First-principles data

formula	symmetry	method	cell volume per atom [A^3/atom]	experiment
orthorhombic Co<sub>4</sub>HfZrGe<sub>4</sub>	Cmmm, No. 65	DFT (PBE)	14.7	-
rhombohedral LiAgBi<sub>2</sub>O<sub>6</sub>	R3, No. 146	r2SCAN+D4	13.5	-
α-GaN	-	DFT (r2SCAN)	11.4	volume 11.52 Å³/atom (diffraction)
monoclinic ZrTiSe<sub>4</sub>	P2/m, No. 10	DFT (LDA)	21.9	volume 23.13 Å³/atom (diffraction)
BC8 C	-	PET-OMat-S (machine-learned potential)	5.6	C (Fd-3m): volume 5.67 Å³/atom (283 K, diffraction)
CsCNO	Pnma	DFT (PBEsol)	23.5	-
hexagonal GeO<sub>2</sub>	P6<sub>3</sub>22, No. 182	DFT (PBE)	18.3	GeO2 (P42/mnm): volume 9.23 Å³/atom (diffraction)
monoclinic Mg<sub>3</sub>ZnO<sub>4</sub>	C2/m, No. 12	PET-OMAD-S+D3(BJ) (machine-learned potential)	9.2	-
rhombohedral RhCo	R-3m, No. 166	PET-OMat-S (machine-learned potential)	12.7	-
GaNbO4	I-4m2	DFT (PBEsol)	12.2	GaNbO4 (C2): volume 12.59 Å³/atom (diffraction)
CdO	F-43m	SevenNet-0 (machine-learned potential)	17.1	CdO (Fm-3m): volume 12.94 Å³/atom (diffraction)
orthorhombic MgZnCd<sub>2</sub>O<sub>4</sub>	Amm2, No. 38	DFT (PBEsol)	13.9	-
tetragonal Ru<sub>2</sub>Al<sub>3</sub>	I4/mmm, No. 139	DFT (PBEsol)	13.5	-
L10 PdAu	-	PET-MAD-S 1.6 (machine-learned potential)	16.3	-
CuPt-ordered GaAlAs<sub>2</sub>	-	DFT (r2SCAN)	22.8	-
orthorhombic Sn<sub>4</sub>SSe<sub>2</sub>Te	Pmmm, No. 47	LAK	29.9	-
In4P2AsSb	Cm	PET-OMat-S (machine-learned potential)	29.6	-
Li3Ag	P63/mmc	PET-OMAD-S (machine-learned potential)	16.5	-
orthorhombic GeSeS	I2<sub>1</sub>2<sub>1</sub>2<sub>1</sub>, No. 24	PET-OMat-S (machine-learned potential)	27.8	-
trigonal Te	-	DFT (LDA)	32.1	volume 33.94 Å³/atom (diffraction)
TlAgAl2F8	I4/mmm	DFT (PBEsol)	13.4	-
WSiO4	Cmmm	PET-OMat-S (machine-learned potential)	10.1	-
rhombohedral Li<sub>2</sub>TaNbO<sub>6</sub>	R3, No. 146	DFT (PBE)	10.9	-
monoclinic In<sub>4</sub>Ga<sub>2</sub>P<sub>3</sub>Sb<sub>3</sub>	C2, No. 5	PET-MAD-S 1.6 (machine-learned potential)	27.9	-
rhombohedral InAl<sub>2</sub>GaO<sub>6</sub>	R3, No. 146	DFT (PBEsol)	9.8	-
trigonal AgNiSn<sub>2</sub>	P-3m1, No. 164	DFT (LDA)	18.9	-
orthorhombic TaNbW<sub>6</sub>Si<sub>6</sub>Ge<sub>2</sub>	Fmm2, No. 42	PET-MAD-S 1.6 (machine-learned potential)	15.0	-
monoclinic NbMo<sub>2</sub>WS<sub>3</sub>Se<sub>5</sub>	Pm, No. 6	DFT (LDA)	19.1	-
Ga4AsP3	P-43m	PBE+D3	21.5	-
hexagonal TaPbSe<sub>2</sub>	P-6m2, No. 187	PET-OMAD-S (machine-learned potential)	23.7	volume 23.96 Å³/atom (diffraction)
Sc2PtCdZn2	Amm2	PET-OMAD-S (machine-learned potential)	17.3	-
triclinic In<sub>2</sub>GaAlSe<sub>4</sub>S<sub>2</sub>	P1, No. 1	PET-OMat-S (machine-learned potential)	22.9	-